Computed values

Calculations on orthorhombic TiMn2Pt4Ga (space group Cmmm) with DFT (PBE) yield a formation energy per atom of -0.6 eV/atom.

Calculations on orthorhombic LiMn2ScO4 (space group Cmmm) with r2SCAN+U yield a formation energy per atom of -2.6 eV/atom.

Calculations on orthorhombic MgNiSi2 (space group Cmcm) with r2SCAN meta-GGA yield a formation energy per atom of -0.3 eV/atom.

Experimentally, Ga2Te3 (α, F-43m) has a formation enthalpy of -239 kJ/mol. With r2SCAN meta-GGA, we obtain for monoclinic Ga2Te3 (space group Cc) a formation energy per atom of -0.4 eV/atom.

Calculations on TmHg (space group Pm-3m) with DFT (PBE) yield a formation energy per atom of -0.5 eV/atom.

Experiment gives GaSe (phase not stated) a formation enthalpy of -146.4 kJ/mol (298 K). With HSE06+D3, we obtain for γ′-GaSe (space group R-3m) a formation energy per atom of -0.7 eV/atom.

Calculations on HfWSi (space group Pnma) with r2SCAN meta-GGA yield a formation energy per atom of -0.7 eV/atom.

With r2SCAN meta-GGA, we obtain for cubic Tl2AgGaF6 (space group Fm-3m) a formation energy per atom of -2.2 eV/atom.

With rev-vdW-DF2, we obtain for monoclinic AuTa2S6 (space group C2/m) a formation energy per atom of -0.8 eV/atom.

With r2SCAN meta-GGA, we obtain for orthorhombic Zr2TiFe3Si3 (space group Ima2) a formation energy per atom of -0.7 eV/atom.

With r2SCAN meta-GGA, we obtain for hexagonal SrZnGe (space group P6_3/mmc) a formation energy per atom of -0.6 eV/atom.

Experimentally, CaAl2O4 (P21/c) has a formation enthalpy of -2320 kJ/mol (298 K, thermochemical tables). Calculations on cubic CaAl2O4 (space group Fd-3m) with r2SCANh yield a formation energy per atom of -3.2 eV/atom.

Calculations on cubic Li2CuSb (space group F-43m) with HSE06 hybrid DFT yield a formation energy per atom of -0.5 eV/atom.

Calculations on tetragonal RaBa2(O2)3 (space group I4/mmm) with r2SCAN meta-GGA yield a formation energy per atom of -2.0 eV/atom.

In experiments on LiC (Immm), the formation enthalpy is -14.2 kcal/mol for Li2C2 (orthorhombic). Calculations on orthorhombic LiC (space group Immm) with DFT (PBE) yield a formation energy per atom of 0.0 eV/atom.

Calculations on cubic NO2 (space group Im-3) with r2SCAN+D4 yield a formation energy per atom of -0.2 eV/atom.